Computed values

Measurements on BaS (Fm-3m) find a volume of 32.58 Å³/atom (diffraction). At the r2SCAN+rVV10 level, BaS (space group F-43m) shows an atomic volume of 43 Å3/atom.
According to r²SCAN, Sr2ZnO2Cl2 (space group I4/mmm) has an atomic volume of 18 Å3/atom.
At the r²SCAN level, LiCrSe2 (space group Pnnm) shows an atomic volume of 18 Å3/atom.
In experiments on K2TiSi3O9 (P63/m), the volume is 13.16 Å³/atom (diffraction). At the r2SCANh level, wadeite-type K2TiSi3O9 shows an atomic volume of 13 Å3/atom.